Computed values

zincblende BN; rev-vdW-DF2; longitudinal wave speed c$_{L}$ in a polycrystal 15.97 km s⁻¹; transverse sound velocity v$_{t}$ of the polycrystalline aggregate 10.51 km s⁻¹; θ$_{D}$ from elastic constants 1892 K [observed: longitudinal speed of sound = 16000 m/s (zinc blende, orientational average, inelastic X-ray scattering), transverse speed of sound = 10780 m/s (zinc blende, average calculated from measured elastic moduli), Debye temperature = 1860 K (calorimetric, T→0 limit from published cryogenic heat capacities)]
tetragonal BaNi2As2 in I4/mmm; GGA-PBE; DOS within ~0.2 eV of E$_{F}$ 0.766 states/eV per atom
CuAu-ordered GaAlN2 in P-4m2, -1% biaxial strain in the (001) plane; GGA-PBEsol; second-order elastic constant C$_{33}$ 296.0 GPa; second-order elastic constant C$_{44}$ 161.7 GPa; E(ε) − E(0) 2.065 meV atom⁻¹; ν$_{H}$ 0.269; longitudinal wave speed c$_{L}$ in a polycrystal 8.575 km s⁻¹; transverse sound velocity v$_{t}$ of the polycrystalline aggregate 4.821 km s⁻¹
TiSb$_{2}$ in I4/mcm, under biaxial strain of +1.5% in the (001) plane, other dimensions fixed; vdW-DF2 (remark: doubtful); DOS within ~0.2 eV of E$_{F}$ 0.399 states/eV per atom